With HSE06, we obtain for NaYS2 in #160 a calculated band gap of 3.31 eV. In the lab, NaYS2 (R-3m) shows a band gap of 4.01 eV (doped, band edge in photoluminescence excitation).

Calculations on ordered GaP0.8Sb0.2 in #160 with HSE06 yield a formation energy of -0.41 eV/atom.

Calculations on NaLiZrSe3 in #12 (+1.6% biaxial strain in the (001) plane) with PBEsol yield an energy relative to the unstrained cell of 3.044 meV/atom and a mean in-plane stress, positive in tension of 1.371 GPa.

With r2SCAN+D4, we obtain for Cu3AsSe4 in #215 a density of states within about 0.4 eV of the Fermi level of 0.419 states/eV per atom.

Calculations on monoclinic BaCO3 in P21/m (at 4 GPa) with PBEsol (remark: doubtful: it relaxed to a cell whose proportions differ from the given one's by over 8%) yield a volume of 13.9 Å³/atom. In the lab, BaCO3 (Pnma) at ambient pressure shows a volume of 15.19 Å³/atom (diffraction).

Calculations on Ag3SO4F in P-43m (-3% uniaxial strain along [110], other dimensions held) with HSE06 yield a mean distance to the nearest neighbour of 1.918 Å, a shortest distance from O to its first shell of neighbours of 1.474 Å and a longest distance from O to its first shell of neighbours of 1.479 Å.

Calculations on TiRhCu in #15 (+4.5% biaxial strain in the (010) plane) with r2SCAN yield a volume of 14.6 Å³/atom.

With HSE06, we obtain for SnHfO3 in R-3c (remark: doubtful: it includes the strain energy of another functional's geometry) a formation energy of -2.43 eV/atom.

Calculations on Mg4Zn2Te3S3 in #1 with r2SCAN yield a static dielectric constant of 8.2.

Calculations on ordered In0.25Al0.75Sb in #160 with PET-MAD-S 1.6 (machine-learned potential) yield a volume of 30.8 Å³/atom.

Calculations on ordered RbAgSe0.5Te0.5 in #187 with LDA yield a bulk modulus of 34 GPa.

Calculations on Cu2MgGeTe4 in I-4 with PET-MAD-S 1.6 (machine-learned potential) (remark: without LO-TO splitting) yield a highest zone-center phonon of 266 cm-1.

With LDA, we obtain for CoRh2Ni in #119 (on the lattice of CoRh2Pt) a magnetic moment of 0.79 μB/atom.

With SCAN+rVV10, we obtain for ordered MgSn0.5Ge0.5AsP in #5 an electron effective mass of 0.13 m_e.

With TM, we obtain for ordered RuOI0.5Br1.5 in #1 a density of states within about 0.2 eV of the Fermi level of 0.330 states/eV per atom.

Calculations on Ag4Pt2GaSi in P-6m2 (on the lattice of Mg4Pt2GaSi) with PBEsol yield a resistivity at 300 K of 38.4 μΩ cm.